First-principles data

According to PBEsol+DMFT at 600 K, Li4CrO2F3 (space group P21/m) (double counting: following, kelvin: 600) has a magnetic ions' share of the states at the poorer edge of the gap by DMFT, taken as 0 if there is no gap or a wide band sets it of 77 %.
According to PBE, cubic Li3Bi has a volume of 19.0 Å³/atom.
At the r²SCAN+rVV10 level, MnCrTe2Br (space group No. 62) shows a volume of 26.3 Å³/atom.
At the DD-r²SCANH with spin-orbit coupling level, BiInO3 (space group Pna21) shows a calculated band gap of 4.29 eV.
At the PBEsol level, KMnO2 (space group No. 12) shows a formation energy of -1.64 eV/atom.
According to r2SCAN, Cs3PaO4 (space group No. 38) has a formation energy of -2.53 eV/atom.
According to HSE06, RbInW2O8 (space group No. 164) has a volume of 19.5 Å³/atom. In the lab, RbInW2O8 (P-3m1) shows a volume of 18.70 Å³/atom (diffraction).
At the r²SCAN+rVV10 level, Lu8B18O27Cl24 (space group No. 143) shows a calculated least direct gap of 4.59 eV.